As measured, CaMoO4 (I41/a) has a density of 4.34 g/cm³ (powellite). With r2SCAN, we obtain for scheelite-type CaMoO₄ a density ρ of 4.28 g/cm^3, an energy above the convex hull of competing phases of -184 meV per atom and an E_coh per atom of 5.92 eV/atom.

Calculations on Ti₃Se₄ (P6₃/m) with r2SCAN yield a modulus of rigidity (G) of 41 GPa and a tensile modulus of 99 GPa.

With the study of doping limits (r2SCAN, against HSE06's band edges), we obtain for Li₂PbGeO₄ (I4̄2m) a depth of the n-type pinning level below the bottom of the conduction band of 1.91 eV.

With r2SCAN, we obtain for Sr₂PdTl₃ (Cm) a formation energy from the elements of -0.5 eV/atom.

With RPBE, we obtain for YCu₂ (011) (Imma) an adsorption energy of atomic hydrogen at the GGA-RPBE level of -0.581 eV, a *CO adsorption energy ΔE from RPBE of -1.20 eV and an E_ads(H) − E_ads(CO) (RPBE) of 0.62 eV.

Calculations on Hf₂FeGe₂ (C2/m) with r2SCAN yield a density ρ of 11.10 g/cm^3, an energy above the convex hull of competing phases of 40 meV per atom, an E_coh per atom of 5.60 eV/atom and a density of states at the Fermi level of 0.40 per eV per atom.

Calculations on Mg₂PdAl₃ (112̄3) (R3̄m) with r2SCAN yield an E_vac − E_F of 4.1 eV.

Calculations on the (110) surface of B2 FeCo (Pm-3m) with PET-MAD, on structures that it relaxed and DFT didn't (remark: on (110), next to Co and Fe) yield an energy barrier for N₂(ads) dissociation from a machine learning force field (MLFF), with structures optimised by the same model of 0.60 eV and a machine-learned force field (MLFF) energy of side-by-side N₂ dissociation products at MLFF-optimized geometries of -2.37 eV.

Calculations on Fe₆AlSn (111) (P4/mmm) with r2SCAN yield an E_vac − E_F of 4.3 eV.

Calculations on ordered Hg₀.₂₅Zn₀.₇₅O (Pm) with r2SCAN yield a magnetization M of 0.0 μ_B/atom.

With r2SCAN, we obtain for CoGa₂Al (Cmcm) a density ρ of 6.74 g/cm^3, an energy above the convex hull of competing phases of 87 meV per atom, an E_coh per atom of 3.68 eV/atom and a density of states at the Fermi level of 0.26 per eV per atom.

With the study of a defect (r2SCAN, against HSE06's band edges), we obtain for an interstitial fluorine atom (Fᵢ) in ordered Hf₀.₂₅Zr₀.₇₅O₂ (I4̄2m) a formation energy of the defect with the Fermi level at mid-gap, under growth conditions that favour it of 1.06 eV and an interstitial formation energy at mid-gap (elemental reference) of -1.74 eV.

Calculations on MgBeTe₂ (114) (I4̄2d) with r2SCAN+rVV10 yield a γ_surf of 0.7 J/m².

Calculations on full-Heusler Co₂MnGa (110) with r2SCAN yield a r2SCAN energy change on adsorption of H₂O without dissociation of -0.46 eV.

With r2SCAN+rVV10, we obtain for LiAlTeSe (010) (Cc) (atoms: as cut) a semilocal ionisation potential IP = E_vac − E_V of 5.57 eV and a semilocal electron affinity χ = E_vac − E_C of 2.82 eV.

Calculations on Mn₃Pd₇ (510) (C2/m) with RPBE (remark: on (510), next to Mn and Pd) yield a RPBE energy barrier for O₂ dissociation from the molecularly adsorbed state of 0.714 eV and an E_ads(dissociated O₂, adjacent fragments, RPBE) of -2.99 eV.

With r2SCAN+rVV10, we obtain for Ni11Ge2Se4 (P4mm) (remark: the magnetic order is undecided) a magnetization M of 0.0 μ_B/atom.

When TiO(SO4) (Pnma) is measured, the volume is 12.95 Å³/atom (298 K, diffraction). With r2SCAN, we obtain for TiO(SO₄) (C2/c) a V/N of 12 Å3/atom.

Calculations on CdI2-type MgCl₂ with r2SCAN+U, scaled to measurement yield a r²SCAN+U emission energy E_em of Mn²⁺ of 1.91 eV.

With r2SCAN, we obtain for Mg₃Au (P6₃/mmc) a density ρ of 5.58 g/cm^3, an energy above the convex hull of competing phases of 19 meV per atom and a density of states at the Fermi level of 0.27 per eV per atom.

Calculations on Ag2ZrSe3 (C2/m) with r2SCAN yield a density ρ of 6.25 g/cm^3, an energy above the convex hull of competing phases of 35 meV per atom and an E_coh per atom of 3.99 eV/atom.

Calculations on Sc₂RuIn (P4/mmm) with PBEsol yield a specific surface energy of the easiest face in its most favourable termination of 1.16 J/m² and an electron work function for the energetically most favorable surface orientation and termination of 3.07 eV.

Calculations on an interstitial sodium atom (Naᵢ) in Zr₃O₃N₂ (Cmcm) with the study of a defect (r2SCAN, against HSE06's band edges) yield a formation energy of the defect with the Fermi level at mid-gap, under growth conditions that favour it of -0.56 eV and an interstitial formation energy at mid-gap (elemental reference) of -1.26 eV.

Calculations on FeSnF₆ (P1̄) with r2SCAN+U yield a magnetization M of 0.0 μ_B/atom.